Computed values

## orthorhombic MoN2W (Pmc2_1), titanium-on-molybdenum substitution (Ti_Mo), 1/8 substitution
PET-OMat-S (machine-learned potential) results
ΔE_sub: -2.20 eV

## orthorhombic MoSe4W (Pmma), isolated sheet, 1L
optB88-vdW results
calculated energy gap: 1.41 eV
experimental value: Mo0.5W0.5Se2 (monolayer, P63/mmc): optical gap = 1.57 eV (monolayer, 300 K, photoluminescence)

## rock-salt aluminium arsenide, (001) surface plane, 13.1 Å slab
rSCAN results
remark: doubtful: it includes the strain energy of another functional's geometry
surface energy γ: 0.46 J/m^2

## monoclinic Al2GaN4Sc (Pm), +3% biaxial strain in the (010) plane ({11-20} of the parent hexagonal lattice)
GGA-PBEsol results
calculated widest DOS gap near the Fermi level EF: 2.745 eV
calculated electronic gap between occupied and empty levels: 2.745 eV

## orthorhombic Al3GaN4 (Pmc2_1), indium-on-aluminum substitution (In_Al) (site 1 of 3), 1/12 substitution
GGA-PBE results
unit-cell parameter a: 3.177 Å
unit-cell edge length b: 11.00 Å
unit-cell parameter c: 5.132 Å
average distance from the dopant site to its 4 nearest neighbors: 2.115 Å
lattice volume change on a per-atom basis: 2.773 %

## TiV3CoPd3Si4 (Pm)
GGA-PBEsol results
ρ_calc: 7.168 g/cm³
mean distance to the closest neighbouring atom: 2.387 Å
unit-cell parameter a: 6.104 Å
unit-cell edge length b: 3.666 Å
unit-cell parameter c: 7.156 Å
β (conventional cell): 90.13 °

## rhombohedral AgInTe2 (silver indium ditelluride) (R3m), (11-20) surface plane, 7.0 Å slab
WC results
surface energy γ: 0.27 J/m^2

## rhombohedral CSi7 (R3m), (11-20) surface plane, 9.1 Å slab
Tersoff (force field) results
surface energy γ: 0.80 J/m^2

## hexagonal Re (rhenium) (P6_3/mmc), (10-11) surface plane, 8.7 Å slab
MACE-MPA-0 (machine-learned potential) results
surface energy γ: 3.10 J/m^2

## monoclinic Mg5S6SeTeZn3 (Cm)
GGA-PBE results
directional harmonic mean hole mass ⟨1/mh*⟩⁻¹: 0.501 mₑ

## trigonal Mg2O3Zn (P-3m1), (10-10) surface plane, 5.2 Å slab
GGA-PBE results
remark: doubtful: it includes the strain energy of another functional's geometry
surface energy γ: 2.44 J/m^2

## BiSbSeTe2 (C2/m), sheet, 2 layers
HSE06@PBE results
electron affinity (EA): 4.31 eV

## rhombohedral germanium monoselenide (R3m), isolated sheet, 3 ML
rev-vdW-DF2 results
remark: doubtful
electron affinity (EA): 5.33 eV
experimental value: GeSe (Pnma): electron affinity = 4.27 eV (ionisation energy less the band gap)

## half-Heusler CoSbZr (F-43m), silicon-on-antimony substitution (Si_Sb), 1/8 substitution
r²SCAN results
remark: doubtful
cell spin magnetic moment: 0.425 Bohr magnetons
largest on-site spin moment: 0.065 Bohr magnetons

## trigonal Al3As2Sb (P3m1), neutral aluminum monovacancy (V_Al) (next to 4 As), 24-site supercell, all Δμ = 0 relative to the elemental phases
GGA-PBE results
remark: doubtful
ΔEf: 3.36 eV

## Mo3S4SeTe (Cm)
PBE+D3(BJ) results
electron band mass: 0.57 mₑ

## trigonal MoNbW (P3m1), (11-20) surface plane, 9.0 Å slab
r²SCAN results
vacuum work function: 4.53 eV

## trigonal MgGeN2 (magnesium germanium nitride) (P3m1), (11-20) surface plane, 6.5 Å slab
GGA-PBE results
calculated Eg^dir: 0.995 eV
experimental value: MgGeN2 (Pna21): band gap = 4.28 eV (film, optical transmittance)

## tetragonal Ba2O6SnTi (P4/mmm)
GGA-PBE results
atomic volume: 14.0 Å^3/atom

## hexagonal C2NbV (P-6m2), (11-20) surface plane, 7.3 Å slab
r²SCAN results
vacuum work function: 3.58 eV

## trigonal AsIn2Sb (P3m1)
HSEsol results
calculated energy gap: 0.00 eV
experimental value: InAs0.50Sb0.50 (alloy, zinc blende, F-43m): band gap = 0.11 eV (film, 5 K, magneto-infrared transmission)

## trigonal Al2As5Ga4Sb (P3m1)
r²SCAN results
calculated electronic gap between occupied and empty levels: 0.116 eV

## monoclinic AlGa2InP4 (Cm), (010) surface plane, 5.9 Å slab
GGA-PBE results
electron affinity (EA): 4.46 eV

## tetragonal AlInSe4Tl2 (I-42m)
GGA-PBEsol results
ρ_calc: 6.881 g/cm³
mean distance to the closest neighbouring atom: 2.667 Å
unit-cell parameter a: 7.976 Å
unit-cell parameter c: 6.573 Å
mean separation ⟨d⟩ between indium and its 4 closest neighbors: 2.607 Å
mean separation ⟨d⟩ between aluminum and its 4 closest neighbors: 2.432 Å

## beta-tin Si (I41/amd), (001) surface, 6.6 Å film
SCC-DFTB (tight binding) results
surface energy γ: 0.90 J/m^2
experimental value: Si (Fd-3m): surface energy = 1.24 J/m²

## Sn2ZrTiO6 (R3m)
r2SCAN+rVV10 results
remark: doubtful
electron band mass: 1.49 mₑ

## YInSSe2 (R3m), sheet, 2 layers
DFT-LDA results
remark: doubtful
valence band maximum below the vacuum level: 7.09 eV

## zinc-blende gallium(III) nitride, (110) surface plane, 9.5 Å slab
DFT-LDA results
surface energy γ: 2.18 J/m^2

## RbNiFeAs2 (I-4m2), (100) surface, 5.7 Å film
GGA-PBE results
remark: doubtful
surface energy γ: 0.86 J/m^2

## monoclinic GeSe4Sn (P2_1/c)
r²SCAN results
remark: doubtful: it includes the strain energy of another functional's geometry
E_form: -0.12 eV atom⁻¹

## CsKRb2Zr2F12 (P3m1)
PET-MAD-S 1.6 (machine-learned potential) results
atomic volume: 17.5 Å^3/atom

## monoclinic MgS3Zn2 (Cm), (010) surface plane, 17.2 Å slab
DFT-LDA results
calculated Eg^dir: 2.489 eV